First-principles data

Crystal, Space group, Case, experiment, Theory, Remark, Result
zinc-blende boron antimonide, -, -, -, PBE, -, heat of formation 0.36 eV atom⁻¹
sillenite Bi12GeO20, -, -, -, AM05, -, theoretical min. direct gap 2.81 eV
BaI4O12Pd, P1, -, -, optB86b-vdW, -, heat of formation -0.80 eV atom⁻¹
corundum-type Mg4O9Ta2, P-3c1, -, -, r2SCAN, the highest of several in any direction, zone-centre longitudinal optic mode frequency 809 cm^-1
zircon-type dysprosium orthovanadate, -, at the r2SCAN geometry, "band gap 3.72 eV (powder, diffuse reflectance)", r2SCAN with its own U and V, 4f levels left out, theoretical E_gap 4.25 eV
YAu2, I4/mmm, -, -, B3LYP, -, cell volume per atom 22.0 Å³/atom
AlZr3, Pm-3m, -, volume 21.18 Å³/atom (diffraction), RPBE, -, cell volume per atom 21.5 Å³/atom
strontium iron arsenide (SrFe2As2), I4/mmm, -, -, PBEsol, "the same as without the splitting, since it is a metal in PBEsol", maximum Gamma-point phonon wavenumber with the LO-TO correction 328 cm^-1
B1 sodium iodide, -, -, "shear modulus 8.5 GPa (cubic, 293 K, polycrystal average from single-crystal data), Young's modulus 22 GPa, Poisson's ratio 0.27 (cubic, polycrystal, 293 K), C11 30.3 GPa (295 K), C12 8.8 GPa (295 K)", revPBE+D3, -, isotropic shear modulus 11.2 GPa; Young's modulus of a randomly oriented polycrystal 28.2 GPa; aggregate Poisson's ratio 0.255; C11 45.6 GPa; C12 6.0 GPa; C13 6.0 GPa
Cs2F6KMn, Fm-3m, -, -, HSE06+D3, -, theoretical E_gap 3.66 eV
cubic barium tin oxide, -, -, "bulk modulus 145.8 GPa (polycrystal, 95% dense, ultrasonic pulse-echo)", r2SCAN+D4, -, bulk modulus B0 161 GPa
cyclohexasulfur (sulphur), -, -, "volume 23.56 Å³/atom (183 K, diffraction)", optB86b-vdW, -, cell volume per atom 22.8 Å³/atom
palladium monoselenide (PdSe), P42/mbc, -, "a = 11.565, c = 6.998 Å (153 K, diffraction)", optB86b-vdW, -, length of lattice vector a 11.700 Å; lattice parameter c 7.055 Å
ilmenite-type cobalt metatitanate, -, -, "static permittivity 19.5 (ceramic, microwave frequency)", "r2SCAN+D4, with HSE06's ε∞", -, ε(0) 20.4
rock-salt ytterbium(II) sulfide, -, -, formation enthalpy -97.9 kcal/mol (298 K), vdW-DF3-opt2, -, heat of formation -2.26 eV atom⁻¹
barium nickel tantalate (Ba3NiTa2O9), P-3m1, -, -, B3LYP, -, ion-clamped dielectric constant 4.32